Calculations on a sheet of NbMo3S4Se4 (Cm) (1 layer) with HSE06+D3(BJ) yield a density of states within about 0.2 eV of the Fermi energy of 0.199 states/eV per atom.
Calculations on a germanium-on-carbon substitution in Hf₆C (No. 162) (1 of 4 replaced) with r2SCAN yield an energy of substitution of 3.07 eV.
Calculations on a (112̄0)-oriented surface of Ru₂RhCo₃ (No. 156) (t_film = 7.9 Å) with r2SCAN yield a density of states within about 0.2 eV of the Fermi energy of 0.932 states/eV per atom, a spin polarization near the Fermi level of -25.95 % and a maximum atom-resolved spin moment of 2.166 Bohr magnetons.
Calculations on a neutral chromium-on-cadmium antisite in CdCrF₆ (No. 148) (32-site supercell) with r2SCAN yield a net magnetic moment of the simulation cell (spin only) of 12 Bohr magnetons and a maximum atom-resolved spin moment of 2.586 Bohr magnetons.
Calculations on a molybdenum-on-tungsten substitution (next to 8 W) in V₃W₅ (No. 229) (1 of 20 replaced) with HSE12s yield a density of states within about 0.4 eV of the Fermi energy of 0.535 states/eV per atom.
Calculations on a (101̄1)-oriented surface of Ru₄Ir (No. 166) (t_film = 9.2 Å) with WC yield a calculated E_gap of 0.00 eV.
Calculations on a (010)-oriented surface of Zr₂NiS₄ (No. 8) (t_film = 9.1 Å) with SG4 yield an electron affinity (EA) of 4.35 eV.
With vdW-DF, we obtain for a neutral Cd-on-Te antisite (site 5 of 5) in Cd3Zn3SeTe5 (P3m1) (36-atom cell, from the pure elements) (remark: doubtful: it includes the strain energy of another functional's geometry) an E_f of 1.98 eV.
With r2SCAN, we obtain for ordered Ba₀.₅Sr₃.₅PbTe₅ (No. 38) an E_form of -1.74 eV/atom.
With PBEsol, we obtain for a (010)-oriented surface of CdHg₂S₂Se (No. 36) (t_film = 7.3 Å) an electron affinity (EA) of 4.69 eV.
Calculations on a zinc-on-gallium substitution (site 1 of 2) in AgCuGa₂Se₂Te₂ (No. 5) (10% Zn-doped) with r2SCAN yield an a-axis length of 8.389 angstrom, a lattice constant b of 11.67 angstrom, a c-axis length of 5.926 angstrom, an avg. dopant–NN distance (4 neighbors) of 2.536 angstrom and a volume change per atom of -0.285 %.
Calculations on TaPt₄ (No. 12) with r2SCAN yield a density of states within about 0.4 eV of the Fermi energy of 0.931 states/eV per atom.
Calculations on a (101̄0)-oriented surface of RuCo₃ (No. 164) (t_film = 8.9 Å) with HSE06 yield a vacuum work function of 4.52 eV.
With PBEsol+DMFT, we obtain for a neutral Hf vacancy in HfMnIr2Co2Al2 (P-4m2) (32-atom cell) a largest paramagnetic-state d-shell local moment at long times of 3.558 Bohr magnetons and a max. instantaneous d moment of 3.724 Bohr magnetons.
With r2SCAN, we obtain for Fe3Pt2Pd (P4/mmm) a density of states within about 0.2 eV of the Fermi energy of 0.574 states/eV per atom, a spin polarization near the Fermi level of -52.69 % and a maximum atom-resolved spin moment of 3.178 Bohr magnetons.
Calculations on a vanadium-on-titanium substitution in calcium hexafluorotitanate (CaTiF₆) (No. 148) (1 of 4 replaced) with PBEsol+U yield a maximum atom-resolved spin moment of 1.011 Bohr magnetons.
Calculations on a neutral O vacancy in H6Cu3ZnO6Cl2 (P-3m1) (36-atom cell, from the pure elements) with PBEsol yield an E_f of 2.76 eV.
Calculations on Zr₃Ti₂Zn (No. 123) with PBEsol yield an incompressibility of 103 GPa.
With PBEsol, we obtain for Al4PAs2Sb (I-42m) an electron band mass of 0.23 m_0.
With SCAN+rVV10, we obtain for the (11-20) surface of TiCoSi4 (R-3m) (5.4 Å film) a vacuum work function of 4.60 eV.
Calculations on a neutral rhodium-on-lanthanum antisite in LaRhSn₅ (No. 123) (28-atom simulation cell, with respect to the elemental phases) with optB88-vdW (remark: doubtful: it includes the strain energy of another functional's geometry) yield an E_f of 2.21 eV.
Calculations on a (001)-oriented surface of Ba₂VO₄ (No. 139) (t_film = 13.3 Å) with PBEsol+DMFT yield a largest paramagnetic-state d-shell local moment at long times of 0.978 Bohr magnetons and a max. instantaneous d moment of 1.556 Bohr magnetons.
Calculations on a (110)-oriented surface of YScInAl (No. 216) (t_film = 12.5 Å) with r²SCAN+SOC yield a specific surface energy of 1.06 J/m^2.
Calculations on Zr₂IrCo (No. 63) with HSE06 yield an E_form of -0.56 eV/atom.
Calculations on a (110)-oriented surface of Ba₂LaAu (No. 99) (t_film = 13.8 Å) with r2SCAN yield a vacuum work function of 2.31 eV.
With r2SCAN, we obtain for a neutral carbon vacancy defect (next to 3 Mo and 3 Zr) in Zr₂Ta₂MoC₅ (No. 12) (30-site supercell) a mean radial shift ⟨Δr⟩ of the defect's first neighbours (negative if inward) of 0.152 angstrom and a largest host-atom relaxation distance of 0.227 angstrom.
With PET-OMat-S (machine-learned potential), we obtain for CaRu₂C₂ (No. 139) a V/N of 14.5 A^3/atom.
With HSE06, we obtain for a palladium-on-gold substitution in ZrAuGe₂ (No. 123) (1 of 8 replaced) an energy of substitution of -1.06 eV.
With r²SCAN+rVV10, we obtain for a 2D form of CuP₂BiSe₆ (No. 148) (2 ML) a calculated E_gap of 1.68 eV. In experiments on bulk CuP2BiSe6 (P-31c), the band gap is 1.2 eV (powder, 295 K, diffuse reflectance).
With r2SCAN, we obtain for Hf₅GaSb₃ (No. 193) an a-axis length of 8.583 angstrom and a c-axis length of 5.760 angstrom. Measurements on it find a = 8.475, c = 5.719 Å (hexagonal).
With r²SCAN-L, we obtain for a neutral Hf-on-Mg antisite (site 2 of 2) in Mg3HfZr12 (P4/mmm) (32-atom cell, from the pure elements) (remark: doubtful: it includes the strain energy of another functional's geometry) an E_f of 0.31 eV.
With HSE12, we obtain for the (110) surface of WMo9 (P4/mmm) (8.9 Å film) (remark: doubtful) a density of states within about 0.2 eV of the Fermi energy of 0.584 states/eV per atom.